Simulation summary

Task: estimate the revPBE result for CsCl-type RuAl.
Answer: cell volume per atom 13.7 Å³ per atom
Experiment gives it a volume of 13.39 Å³/atom (diffraction).

Q: What does PBE+D3(BJ) give for monoclinic W2MoS6 [Cm] (+1.2% biaxial strain in the (001) plane)?
A: The cell volume per atom is 17.7 Å³ per atom.

Task: estimate the PET-MAD-S 1.6 (machine-learned potential) result for rock-salt ScN [Fm-3m] (+1.5% uniaxial strain along [001]).
Answer: cell volume per atom 11.3 Å³ per atom
In experiments on unstrained ScN (Fm-3m), the volume is 10.94 Å³/atom (diffraction).

Task: estimate the GGA-PBE result for monoclinic ordered AlP0.2As0.4Sb0.4 [Cm] (-2.4% uniaxial strain along [001]).
Answer: cell volume per atom 25.0 Å³ per atom

Q: What does PET-OMat-S (machine-learned potential) give for monoclinic ordered Zr0.5Ti0.5NiSi2 [Pm] (+1.5% biaxial strain in the (010) plane)?
A: The cell volume per atom is 14.1 Å³ per atom.

Q: What does GGA-PBE give for monoclinic ordered InP0.875Sb0.125 [Cm]?
A: The cell volume per atom is 27.6 Å³ per atom.

Q: What does PET-OMat-S (machine-learned potential) give for tetragonal TiNbCo4Al2 [P-4m2] (-1% biaxial strain in the (001) plane)?
A: The cell volume per atom is 12.8 Å³ per atom.

Q: What does PET-MAD-S 1.6 (machine-learned potential) give for monoclinic ordered Zr0.25Ti0.75Si [Pm] (-1% biaxial strain in the (001) plane)?
A: The cell volume per atom is 15.4 Å³ per atom.

Task: estimate the GGA-PBEsol result for tetragonal RuCoNiSi6 [I4mm] (at 4.5 GPa).
Answer: cell volume per atom 13.0 Å³ per atom

Task: estimate the vdW-DF-cx result for rhombohedral AgInTe2 [R3m] (+1.6% biaxial strain in the (11-20) plane).
Answer: cell volume per atom 34.1 Å³ per atom
As measured, unstrained AgInTe2 (I-42d) has a volume of 33.02 Å³/atom (diffraction).

Q: What does GGA-PBE give for rhombohedral PbSiC2 [R3m] (-3% biaxial strain in the (0001) plane)?
A: The cell volume per atom is 13.7 Å³ per atom.

Task: estimate the GGA-PBEsol result for monoclinic PdZnP4 [Pc] (-1% uniaxial strain along [001]).
Answer: cell volume per atom 16.6 Å³ per atom

Task: estimate the PET-OMat-S+D3(BJ) (machine-learned potential) result for Cs2AgInCl6 double perovskite [Fm-3m] (at 2 GPa).
Answer: cell volume per atom 27.4 Å³ per atom
Measurements on Cs2AgInCl6 (Fm-3m) at ambient pressure find a volume of 28.68 Å³/atom (213 K, diffraction).

Q: What does GGA-PBE give for rhombohedral HfZr4CN4 [R3m]?
A: The cell volume per atom is 12.2 Å³ per atom.

Q: What does PET-MAD-S 1.6 (machine-learned potential) give for KPb2PCl2 [P-6m2] (at 2 GPa)?
A: The cell volume per atom is 27.4 Å³ per atom.

Q: What does GGA-PBE give for orthorhombic ordered HfSn0.5Ge0.5O4 [Immm] (at 5 GPa)?
A: The cell volume per atom is 11.6 Å³ per atom.